Calculations on monoclinic Ca5VO6 (#12) (uniaxial strain ε = +2% along [010]) with HSE06 (remark: not the ground state) yield a lattice constant a of 5.747 Å, a lattice constant b of 10.20 Å, a lattice constant c of 5.737 Å, a density of 3.641 g/cm³, a mean distance to the nearest neighbour of 2.312 Å and a shortest distance from V to its first shell of neighbours of 2.263 Å. Calculations on tetragonal BaMgPt2Al (#119) with TM yield a density of states within about 0.2 eV of the Fermi level of 0.463 states/eV per atom. Calculations on orthorhombic In5As3SO2 (#25) (uniaxial strain ε = +0.8% along [100]) with r²SCAN yield a longest distance from As to its first shell of neighbours of 2.660 Å and a mean transverse strain of -0.258 %. With r²SCAN, we obtain for orthorhombic BaMg2SeS2 (#71) (uniaxial strain ε = -1.5% along [001]) a volume of 24 Å³ per atom. Calculations on trigonal Zn6SeTe5 (#156) with r²SCAN yield a volume of 28 Å³ per atom. Calculations on monoclinic K2YBiS4 (#10) with LDA (remark: doubtful) yield a hole mass (harmonic mean over directions) of 0.738 m_e. With PBEsol, we obtain for cubic MgTiRuIr (#216) (under biaxial strain of -1% in the (111) plane) a volume of 14 Å³ per atom. Calculations on Zr2CuPdAl2 (C2/m) with r²SCAN (remark: doubtful) yield a net magnetic moment of 0.3 μB per atom. Calculations on ZnV2O6 (C2) (+1.8% shear strain between [010] and [001]) with BLYP yield a calculated smallest direct gap of 2.421 eV. Measurements on unstrained ZnV2O6 (C2/m) find a smallest direct gap of 2.6 eV (powder, diffuse reflectance). Calculations on YFe2SiP (I4mm) with TM yield a formation energy of -0.9 eV per atom. With PET-MAD-S 1.6 (machine-learned potential), we obtain for rhombohedral CdZn3O4 (#160) a volume of 13 Å³ per atom. With PBEsol, we obtain for tetragonal Mo6IrAl (#123) a volume of 15 Å³ per atom. With HSE06, we obtain for trigonal MgCd3Te4 (#156) (+2% strain along [1-100], no Poisson relaxation) a calculated smallest direct gap of 1.732 eV, an energy relative to the unstrained cell of 2.521 meV/atom and a uniaxial stress, positive in tension of 1.146 GPa. With SevenNet-0 (machine-learned potential), we obtain for Ba2CaF6 (Immm) a bulk modulus of 55 GPa. Calculations on monoclinic SnSi7 (#8) with GFN1-xTB (tight binding) yield a volume of 23 Å³ per atom. With PET-OMAD-S (machine-learned potential), we obtain for hexagonal AgCuAl2O4 (#187) (under biaxial strain of -1% in the (0001) plane) a mean lattice thermal conductivity at 300 K of 37.65 W/(m K), a lattice thermal conductivity across the c axis at 300 K of 44.77 W/(m K), a lattice thermal conductivity along the c axis at 300 K of 23.42 W/(m K) and a mean lattice thermal conductivity at 300 K with a single isotope of each element of 38.03 W/(m K). With GW (G0W0 from HSE06), we obtain for RbAgCaH4 (I4mm) (on the lattice of RbKCaH4) a calculated band gap of 3.8 eV. Calculations on w-boron arsenide with PBEsol yield a highest zone-centre vibration of the computed cell of 701.4 cm⁻¹. With PBEsol, we obtain for triclinic Ge4RuP4 (#1) (under biaxial strain of -1.5% in the (001) plane) a calculated smallest direct gap of 1.216 eV. Calculations on orthorhombic Sc3Ru2Au (#65) with PBEsol yield a longitudinal speed of sound in a polycrystal of 5.196 km/s, a transverse speed of sound in a polycrystal of 2.778 km/s and an elastic Debye temperature of 361.4 K. Calculations on trigonal TiSi2C3 (#156) with HSE06 yield a calculated band gap of 1.9 eV. Calculations on orthorhombic Sc4As3S (#65) with HSE06 yield a lowest optical phonon at the zone centre (negative if imaginary) of 113.7 cm⁻¹. Calculations on monoclinic Ba2La2Ag2SeS5 (#8) (keeping the Sr2La2Ag2SeS5 lattice) with PBEsol (remark: without LO-TO splitting) yield a highest zone-center phonon frequency of 303 cm⁻¹. Calculations on Ti2NbV2Fe (C2/m) (-3% biaxial strain in the (100) plane) with PBEsol yield a lowest optical phonon at the zone centre (negative if imaginary) of 126.9 cm⁻¹.